Experiment gives undoped MgSiAs2 (I-42d) a band gap of 1.83 eV. At the HSE06 level, a Cl dopant on an As site in chalcopyrite magnesium silicon arsenide (12.5% Cl) shows a calculated widest gap near the Fermi level of 0.872 eV and a calculated gap between filled and empty levels of 0.872 eV. According to r²SCAN+rVV10, LiB<sub>6</sub>C (Amm2) has a calculated widest gap near the Fermi level of 1.487 eV and a calculated gap between filled and empty levels of 1.487 eV. At the HSE06 level, a Si dopant on an Al site (next to 1 As and 3 P) in Ga<sub>5</sub>Al<sub>2</sub>P<sub>4</sub>As<sub>3</sub> (R3m) (1 in 6) shows a calculated widest gap near the Fermi level of 1.617 eV and a calculated gap between filled and empty levels of 0.000 eV. As measured, undoped SnSe (orthorhombic, Pnma) has a band gap of 0.9 eV. At the HSE06 level, a Cl dopant on a Se site in α-tin selenide (6.25% Cl) shows a calculated widest gap near the Fermi level of 0.727 eV and a calculated gap between filled and empty levels of 0.000 eV. At the HSE06 level, a two-dimensional (2D) nanosheet of Sn<sub>5</sub>S<sub>6</sub>Se<sub>4</sub> shows a calculated widest gap near the Fermi level of 1.784 eV and a calculated gap between filled and empty levels of 1.784 eV. According to HSE06, Sn substituting for In in InAl5Sb6 (P3m1) (1 in 4) has a calculated widest gap near the Fermi level of 0.830 eV and a calculated gap between filled and empty levels of 0.000 eV. In the lab, undoped AlN (P63mc) shows a band gap of 6.28 eV. According to HSE06, a Mn dopant on an Al site in wurtzite aluminum nitride (P6<sub>3</sub>mc) (1 in 36) has a calculated widest gap near the Fermi level of 2.228 eV, a calculated gap between filled and empty levels of 1.833 eV, a net spin moment of the cell of 4 μB and a largest spin moment on one atom of 3.397 μB. At the PBE0@PBE level, YLuTa2O8 (C2) shows a calculated widest gap near the Fermi level of 6.718 eV and a calculated gap between filled and empty levels of 6.718 eV. At the DD-r²SCANH level, a Bi dopant on a Sb site in RbKNaSb (P-3m1) (1 in 8) shows a calculated widest gap near the Fermi level of 1.315 eV and a calculated gap between filled and empty levels of 1.315 eV. At the PBEsol level, GaAl<sub>5</sub>As<sub>3</sub>Sb<sub>3</sub> (Pm) shows a calculated widest gap near the Fermi level of 0.721 eV and a calculated gap between filled and empty levels of 0.721 eV. At the HSE06 level, Cd<sub>2</sub>HgO<sub>3</sub> (Cm) shows a calculated widest gap near the Fermi level of 0.325 eV and a calculated gap between filled and empty levels of 0.325 eV. At the mBJ level, a neutral Ge vacancy (site 3 of 4) in Ge<sub>7</sub>Si<sub>3</sub> (I-4m2) (50-atom cell) (remark: doubtful) shows a calculated widest gap near the Fermi level of 0.390 eV.